Task: estimate the LDA result for V6BiSb3 (R3m).
Answer: theoretical E_g 0.00 eV

Task: estimate the GGA-PBEsol result for the (11-20) surface of gray As (R-3m) (13.3 Å film).
Answer: theoretical E_g 0.00 eV
Experiment gives bulk As (amorphous) a band gap of 1.18 eV (300 K).

Q: What does GGA-PBEsol give for the (010) surface of brookite titanium dioxide (Pbca) (9.2 Å thick)?
A: The theoretical E_g is 2.56 eV.
Measurements on bulk TiO2 (brookite, Pbca) find a band gap of 3.2 eV (approximate).

Q: What does mBJ give for NbCuO3 (R-3c) (remark: doubtful: the gap is so narrow that the bands may be crossed or inverted)?
A: The theoretical E_g is 0.14 eV.
Experiment gives NbCuO3 (monoclinic, C2/m) a band gap of 2.0 eV.

Task: estimate the HSE06@PBE result for an ultrathin sheet of indium monoselenide (R3m) (1 monolayer).
Answer: theoretical E_g 2.38 eV
Measurements on InSe (gamma, layered, R3m) find an optical gap of 1.69 eV (few layers, 3 layers, 300 K, photoluminescence).

Q: What does PBE0@PBE give for the (100) surface of Ga2InAs3 (Imm2) (6.1 Å thick)?
A: The theoretical E_g is 1.51 eV.

Task: estimate the optB86b-vdW result for the (110) surface of ditantalum nitride (I41/amd) (4.6 Å thick).
Answer: theoretical E_g 0.00 eV
Experiment gives bulk Ta2N (phase not stated) a band gap of 0 eV (metallic, no gap).

Task: estimate the GGA-PBEsol result for ZrSnHf2Si2O12 (C2).
Answer: theoretical E_g 3.63 eV

Q: What does LDA give for Ti2Se3Te (P3m1)?
A: The theoretical E_g is 0.00 eV.

Q: What does HSE06@PBE give for the (11-20) surface of AlGa2P2As (P3m1) (5.9 Å thick)?
A: The theoretical E_g is 1.12 eV.

Q: What does HSE06@PBE give for an ultrathin sheet of beta-gallium(II) sulfide (layer count 2)?
A: The theoretical E_g is 2.80 eV.
In the lab, GaS (hexagonal layered, P63/mmc) shows an optical gap of 3.02 eV (few layers, film, 2 layers, UV-visible absorption spectroscopy).

Task: estimate the r²SCAN result for the (11-20) surface of hcp lutetium (5.2 Å thick).
Answer: theoretical E_g 0.00 eV
Experiment gives bulk Lu (P63/mmc) a band gap of 0 eV (a metal, no gap).

Task: estimate the GGA-PBE result for the (11-20) surface of PtSTe (P3m1) (9.6 Å thick).
Answer: theoretical E_g 0.00 eV

Task: estimate the LDA result for the (11-20) surface of AlSc2 (P63/mmc) (9.8 Å thick).
Answer: theoretical E_g 0.00 eV

Q: What does HSE06@PBE give for an ultrathin sheet of 3R-tungsten disulfide (R3m) (layer count 4)?
A: The theoretical E_g is 1.51 eV.
As measured, WS2 (R3m) has an optical gap of 2.0 eV (nanostructure, 1 layer, 295 K, photoluminescence).

Task: estimate the HSEsol result for a sheet of In2SeS (P-3m1) (3 layers).
Answer: theoretical E_g 1.70 eV

Q: What does HSE06@PBE give for an ultrathin sheet of MoWS4 (Pmmn) (1 monolayer)?
A: The theoretical E_g is 2.37 eV.
In the lab, MoWS4 (alloy, P63/mmc) shows an optical gap of 1.87 eV (1 layer, reflectance contrast at room temperature).

Task: estimate the GGA-PBEsol result for the (100) surface of AlInGaN3 (C2/m) (22.5 Å thick).
Answer: theoretical E_g 0.15 eV

Q: What does vdW-DF give for an ultrathin sheet of matlockite-type PbFBr (1 monolayer)?
A: The theoretical E_g is 2.97 eV.

Task: estimate the r²SCAN result for the (110) surface of chalcopyrite copper indium sulfide (I-42d) (5.8 Å thick).
Answer: theoretical E_g 1.22 eV
Measurements on bulk CuInS2 (chalcopyrite, I-42d) find a band gap of 1.43 eV.

Task: estimate the GGA-PBEsol result for Nb3Ta2HfN6 (Pm).
Answer: theoretical E_g 0.00 eV

Q: What does GGA-PBE give for the (100) surface of Cd5S2Se2Te (I-4m2) (4.3 Å thick)?
A: The theoretical E_g is 1.85 eV.

Task: estimate the GGA-PBE result for the (11-20) surface of NbHfCN (P-6m2) (3.7 Å thick).
Answer: theoretical E_g 0.00 eV

Q: What does GGA-PBE give for the (11-20) surface of InAg (P-6m2) (6.5 Å thick)?
A: The theoretical E_g is 0.00 eV.

Task: estimate the GGA-PBE result for the (100) surface of SnGeO4 (P-421m) (7.0 Å thick).
Answer: theoretical E_g 1.64 eV

Q: What does GGA-PBE give for Ba2ZrTiO6 (P4mm)?
A: The theoretical E_g is 2.32 eV.
Experimentally, Ba2ZrTiO6 (alloy, Pm-3m) has a band gap of 3.3 eV (diffuse reflectance).

Q: What does HSE give for wurtzite magnesium oxide (P63mc)?
A: The theoretical E_g is 5.15 eV.
Experimentally, MgO (Fm-3m) has a band gap of 7.6 eV.

Q: What does PBE+D4 give for stishovite (SiO2) (P42/mnm)?
A: The theoretical E_g is 5.21 eV.
In experiments on SiO2 (P42/mnm), the optical gap is 8.75 eV (single crystal, 290 K, optical absorption threshold).

Q: What does rSCAN give for BiSbI6 (R3)?
A: The theoretical E_g is 2.39 eV.

Q: What does r²SCAN+rVV10 give for an ultrathin sheet of SnGeBi4S8 (C2/m) (layer count 2)?
A: The theoretical E_g is 0.84 eV.

Q: What does GGA-PBEsol give for the (001) surface of Hf3C2N (Immm) (14.6 Å thick)?
A: The theoretical E_g is 0.00 eV.

Q: What does HSE06@PBE give for SrCaHf2O4F4 (Pm)?
A: The theoretical E_g is 6.39 eV.